Crystal; Symmetry; Case; measured; Method; Remark; Result
Zn₅S₃SeTe; No. 44; -0.5% biaxial strain in the (001) plane; -; r2SCAN; -; "largest S–ligand distance in the first coordination shell 2.361 Å; relative change in the (001) interplanar spacing 0.564 %"
GaTe (gallium monotelluride); -; nanosheet, +1% uniaxial strain in its plane, at right angles to a shortest lattice vector; -; PBEsol; -; lowest ω_opt(Γ) (< 0 if imaginary) 42.88 cm^-1
Cu₂InAlTe₄; No. 82; -; -; SevenNet-l3i5 (machine-learned potential); -; average volume per atom 29.6 Å³ per atom
Al₅Ga₃Te₄Se₄; -; nanosheet, +1.6% biaxial strain in its plane; -; PBEsol; doubtful; electron affinity χ 4.02 eV
WMoO₄; No. 187; -3% biaxial strain in the (0001) plane, other dimensions held; -; PBE+D3(BJ); without LO-TO splitting; highest optical phonon frequency at Γ 765 cm^-1
Zr₃GeO₈; No. 47; -; -; r²SCAN+rVV10; -; electron band mass 0.38 m₀
Na; Im-3m; -; volume 37.98 Å³/atom (78 K, diffraction); r2SCAN; -; average volume per atom 37.7 Å³ per atom
CdRuP₂; No. 160; -; -; vdW-DF; -; average volume per atom 22.4 Å³ per atom
BiSb₅Se₉; -; nanosheet, +2.4% uniaxial strain in its plane, at right angles to a shortest lattice vector; -; PBEsol; -; "mean NN distance 2.815 Å; out-of-plane distance between the outermost atoms 6.806 Å; shortest center-to-vertex distance in the Se coordination polyhedron 2.751 Å; largest Se–ligand distance in the first coordination shell 3.013 Å; in-plane lateral strain -0.686 %"
B₂PN; No. 115; -; -; PBE+D3; -; directionally averaged hole effective mass (harmonic mean) 0.284 m₀
Sn₂ZrTiO₆; No. 160; -; -; PBEsol; -; average volume per atom 13.3 Å³ per atom
Cs₂ScTlCl₆; No. 225; +0.8% biaxial strain in the (001) plane; -; PBEsol; -; calculated band-gap energy 3.34 eV
CuH₂; No. 136; -; -; HSEsol; -; calculated band-gap energy 0.00 eV
hexagonal lanthanum sesquioxide; -; -; highest zone-centre phonon 408 cm⁻¹ (single crystal, Raman spectroscopy); PET-OMat-S+D3(BJ) (machine-learned potential); without LO-TO splitting; highest optical phonon frequency at Γ 438 cm^-1
NbTaP2; P-6m2; -2% uniaxial strain along [1-100]; -; PET-OMAD-S (machine-learned potential); -; "strain energy per atom 3.552 meV/atom; axial stress under uniaxial loading (tensile positive) -3.741 GPa"
LiTl2FeF6; Fm-3m; -; -; PBE+U; -; average volume per atom 14.8 Å³ per atom